Benchmark for c-BN

Shear modulus
- measured: 409 GPa (cubic)
- measured: 399 GPa (zincblende, single crystal, Brillouin scattering)
- measured: 405 GPa (cubic, polycrystal, 298 K, binderless sintered, grain size 2-12 um)
- calculated, HSE06 hybrid DFT: 413 GPa
- calculated, optB86b-vdW: 382 GPa
- calculated, revPBE: 373 GPa
- calculated, GFN1-xTB (tight binding): 359.4 GPa
- calculated, r²SCAN+rVV10: 405 GPa
- calculated, r2SCAN meta-GGA: 403 GPa
- calculated, AM05: 389 GPa
- calculated, GGA-PBE: 381.6 GPa
- calculated, GGA-PBEsol: 388.5 GPa
- calculated, LAK: 407 GPa
- calculated, BEEF-vdW: 383 GPa
- calculated, PBE0: 413 GPa
- calculated, DFT-LDA: 405.2 GPa
- calculated, r²SCAN0: 425 GPa